Simulation summary

crystal	space group	case	method	remark	result	experiment
BaCuSeF	P4/nmm	-	r2SCAN+D3(BJ)	-	hole mass (harmonic mean over directions) 0.810 m_e	-
alpha-tin(II) sulfide	Pnma	-	rVV10	-	theoretical band gap 0.97 eV	band gap 1.05 eV (alpha-SnS, orthorhombic Pnma)
monoclinic TiW$_2$HfSi$_4$	Pm	(001)-plane biaxial strain: +1%	PBEsol	-	lattice constant a 4.918 Å; lattice constant b 4.054 Å; lattice constant c 6.032 Å; density 9.756 g/cm³; mean distance to the nearest neighbour 2.551 Å; shortest distance from Ti to its first shell of neighbours 2.616 Å	-
monoclinic NiPdGe$_2$	P2$_1$/m	-0.75% strain applied along the [010] axis	PBEsol	-	lattice constant a 5.536 Å; lattice constant b 3.483 Å; lattice constant c 6.013 Å; density 8.892 g/cm³; mean distance to the nearest neighbour 2.387 Å; shortest distance from Pd to its first shell of neighbours 2.488 Å	-
Pb6SeTe5	C2/m	-	PBE	doubtful	mean electron mass 0.13 electron masses	-
hexagonal ordered In$_{0.5}$Ga$_{0.5}$Se	P$\bar{6}$m2	-	PBE+D3(BJ)	without LO-TO splitting	top optical phonon 288 cm⁻¹	-
hexagonal Zn$_3$LiB	P6/mmm	under 3 GPa pressure	PBE	-	change in volume -4.041 %	-
FeGaO2Br2	-	sheet	LDA	doubtful	ionization potential 6.55 eV	-
trigonal Hf$_3$S$_4$Se$_2$	P$\bar{3}$m1	P$\bar{3}$m1 ordered phase, 33% dissimilar pairs	PET-MAD-S 1.6+D3(BJ) (machine-learned potential)	without LO-TO splitting	top optical phonon 318 cm⁻¹	-
monoclinic HfSi$_5$Ge$_6$	C2	-	PBEsol	-	volume 22.5 Å³ per atom	-
hexagonal boron nitride	-	-	rev-vdW-DF2	-	volume 9.0 Å³ per atom	volume 9.04 Å³/atom (diffraction)
orthorhombic perovskite barium titanium oxide	-	-	r2SCAN	doubtful: it includes the strain energy of another functional's geometry	energy relative to the R3m structure 0.41 meV/atom	-
tetragonal TiYGe	P4/nmm	(001)-plane biaxial strain: -1.2%	LDA	-	density of states within about 0.2 eV of the Fermi level 1.096 states/eV per atom	-
hexagonal cobalt(II) selenide (CoSe)	P6$_3$/mmc	-	rSCAN	-	density of states within about 0.2 eV of the Fermi level 0.804 states/eV per atom; mean Fermi velocity 3.479 10⁵ m/s	-
Ru3Ga2Sb2	C2/m	-	PET-OMat-S (machine-learned potential)	without LO-TO splitting	top optical phonon 239 cm⁻¹	-
trigonal CdZn$_2$Mg$_3$S$_3$Se$_3$	P31m	-	HSE06@PBE	-	theoretical band gap 2.83 eV	-